First-principles data

Compound, Symmetry, Method, Remark, Energy of formation [eV per atom], measured
SrAg₂GaAl, Imm2, r2SCAN+D3(BJ), -, -0.29, -
MoTa₂VC₂, Pm, DFT-PBEsol, -, -0.50, -
RbLaSTe, R3m, DFT (r2SCAN), -, -1.96, -
Rb₂BeO₂, I4/mmm, MACE-MPA-0 (machine-learned potential), -, -1.82, -
Cu5InP, P4/mmm, vdW-DF2, -, 0.08, -
zinc telluride, -, SOGGA, -, -0.35, "formation enthalpy -120 kJ/mol (298 K, thermochemical tables)"
copper aluminium diselenide, P4₂/m, DFT (r2SCAN), -, -0.64, -
NbWV₂Ge₂, P4mm, DFT-PBEsol, -, -0.26, -
CaLaIn4, Imm2, vdW-DF2, -, -0.37, -
ordered NaSe₀.₅S₀.₅, P6₃mc, PET-OMat-S (machine-learned potential), -, -0.83, -
ZrTeH2, R-3m, TM, doubtful: it includes the strain energy of another functional's geometry, -0.69, -
TiNiPtAl, F-43m, SCAN, doubtful: it includes the strain energy of another functional's geometry, -1.01, -
BaZn2, P6/mmm, MACE-MPA-0 (machine-learned potential), -, -0.19, -
W₂IrRh, Cmmm, DFT-PBEsol, -, -0.25, -
CuIn₂Cl₄, C2/m, hybrid DFT (HSE06), doubtful: it includes the strain energy of another functional's geometry, -0.79, -
GaAsO3, R3m, DFT-PBEsol, -, -1.50, -
RuCo₃Al₄, P4/mmm, DFT (LDA), doubtful: it includes the strain energy of another functional's geometry, -0.63, -
Ca₃NbN₃, Cmcm, PET-OMat-S (machine-learned potential), -, -1.04, -
ordered In₀.₅Ga₀.₅Se, Pmn2₁, DFT-PBEsol, -, -0.46, -
Ge3Sn, C2/m, hybrid DFT (HSE06), doubtful: it includes the strain energy of another functional's geometry, 0.04, -
Ca3TaN3, Cmcm, SG4, doubtful: it includes the strain energy of another functional's geometry, -1.03, -
Cd₂ZnSe₂Te, I-4m2, hybrid DFT (HSE06), -, -0.70, -
Ba₂SrNBi, P4/mmm, DFT (LDA), -, -1.14, -
TaAl₅, Cm, DFT (LDA), doubtful: it includes the strain energy of another functional's geometry, -0.12, -